HSE06 predicts that Mg₂Cu₄SiGeS₆Se₂ (Cm, no. 8) (15 GPa) has a computed Eg^dir of 2.104 eV and a hole effective mass (harmonic mean over directions) of 0.551 m₀.
rVV10 gives C₄O₆ (P2₁/c, no. 14) a mean atomic volume of 11.1 A^3/atom.
N12 gives VCuGa2 (P4/mmm) a mean atomic volume of 13.3 A^3/atom.
r2SCAN gives RePtS3Se (P3m1) (remark: doubtful: it includes the strain energy of another functional's geometry) a formation enthalpy of -0.30 eV per atom.
r2SCAN gives Co3Ni5 (Pmm2) a magnetic moment per atom of 1.15 μB/atom.
PBEsol predicts that MnGa₂S₂Se₂ (P1, no. 1) has a formation enthalpy of -0.57 eV per atom.
r2SCAN gives Mo4SeTe7 (Pm) (remark: doubtful: it includes the strain energy of another functional's geometry) a formation enthalpy of -0.35 eV per atom.
HSE06 gives Mg₂Hg₃ZnS₆ (P3m1, no. 156) (0.5 GPa) an electron effective mass m* of 0.16 m₀.
r2SCAN+rVV10 predicts that α-tetrathiafulvalene (C₆H₄S₄) (P2₁/c, no. 14) has a hole effective mass (harmonic mean over directions) of 2.043 m₀.
r2SCAN gives InMn₂Rh₃ (P4/mmm, no. 123) a N(E) within ~0.2 eV of EF of 0.675 states/eV per atom, a spin polarization around the Fermi energy of 53.98 % and a largest atomic spin magnetic moment of 3.871 μB.
OFR2 gives U₂PN₂ (P3̄m1, no. 164) (remark: doubtful) a mean atomic volume of 16.1 A^3/atom.
HSE06 gives BaIr₂B₂ (I4/mmm, no. 139) a N(E) within ~0.2 eV of EF of 0.161 states/eV per atom.
r2SCAN+rVV10 predicts that Zr5Te4 (I4/m) has a N(E) within ~0.2 eV of EF of 0.584 states/eV per atom.
SCAN+rVV10 predicts that Fe3Al (Fm-3m) (+2% biaxial strain in the (111) plane) has a N(E) within ~0.2 eV of EF of 0.771 states/eV per atom, a ⟨vF⟩ of 3.328 10⁵ m/s, a spin polarization around the Fermi energy of -54.28 % and a largest atomic spin magnetic moment of 2.563 μB. In the lab, unstrained Fe3Al (D03, Fm-3m) shows an ordered moment of 1.46 μB (for Fe, Fe1 site).
PBEsol gives Co₃Ru₂Cu₂ (C2/m, no. 12) a formation enthalpy of 0.19 eV per atom.
MS2 predicts that TlCuSe (P6₃/mmc, no. 194) has a formation enthalpy of -0.16 eV per atom. Measurements on TlCuSe (P4/nmm) find a formation enthalpy of -80.5 kJ/mol (298 K, EMF).
HSEsol predicts that MgCd₅S₅Se (P3m1, no. 156) has an electron effective mass m* of 0.16 m₀.
PBEsol gives Rh₂CoPb (I4/mmm, no. 139) a N(E) within ~0.2 eV of EF of 1.104 states/eV per atom, a ⟨vF⟩ of 2.525 10⁵ m/s, a spin polarization around the Fermi energy of -54.75 %, a Voigt–Reuss–Hill shear modulus of 59.82 GPa, a modulus of elasticity (Hill average) of 162.7 GPa and a C11 of 229.2 GPa.
r2SCAN predicts that Cu₂B₂SSe₃ (P1, no. 1) has an electron effective mass m* of 0.43 m₀.
rMS-RPBEl predicts that FeNi₅ (P4/mmm, no. 123) has a N(E) within ~0.2 eV of EF of 0.934 states/eV per atom, a spin polarization around the Fermi energy of -66.88 % and a largest atomic spin magnetic moment of 2.748 μB.
r2SCAN+D3(BJ) predicts that ScICl (C2/m) has a N(E) within ~0.4 eV of EF of 0.740 states/eV per atom.
HSEsol gives LaC₂ (Fm3̄m, no. 225) a mean atomic volume of 17.2 A^3/atom. In the lab, LaC2 (I4/mmm) shows a volume of 16.95 Å³/atom (diffraction).
HSE06 gives BaCu₂Ge (P6₃/mmc, no. 194) a computed band gap of 0.00 eV.
PBEsol predicts that ordered PbS₀.₂Se₀.₈ (I4/m, no. 87) has a mean atomic volume of 27.8 A^3/atom.
rVV10 predicts that HfSn₃SSe₇ (P3m1, no. 156) has an electron effective mass m* of 0.45 m₀.
optPBE-vdW gives LiTiCoSn (F4̄3m, no. 216) a frequency of the lowest Γ-point optical mode (negative values denote imaginary frequencies) of 196.5 cm^-1.
r2SCAN gives UCo₂Ge₂ (I4/mmm, no. 139) (ε_biax = +0.8% in the (001) plane) (remark: doubtful) a strain energy per atom of 1.119 meV atom⁻¹ and a half-trace of the in-plane stress tensor (compression negative) of 1.124 GPa.
r2SCAN predicts that Pt₅Al₃ (Pbam, no. 55) has an a-axis lattice constant of 5.428 Å, a b of 10.79 Å, a c-axis lattice parameter of 3.969 Å, a ρ of 15.10 g/cm³ and a mean nearest-neighbour distance of 2.572 Å. In experiments on Pt5Al3 (Pbam), a = 5.417, b = 10.704, c = 3.956 Å (Ge3Rh5 type, powder XRD with LaB6 standard, on the paper's own axes) and the density is 15.342 g/cm³ (X-ray).
HSE06+D3 predicts that C6H6N4O2 (P-1) (-3% biaxial strain in the (001) plane) has a longest N–X distance (X = first-shell neighbor) of 1.332 Å and a strain component in the direction normal to (001) of 3.487 %.
LDA gives NaCdF₃ (Pm3̄m, no. 221) a computed Eg^dir of 4.141 eV.
SCAN predicts that YSe (P6₃mc, no. 186) has a formation enthalpy of -1.46 eV per atom.
PBEsol predicts that Ni₂AuIn₂ (P3m1, no. 156) has a mean atomic volume of 16.6 A^3/atom.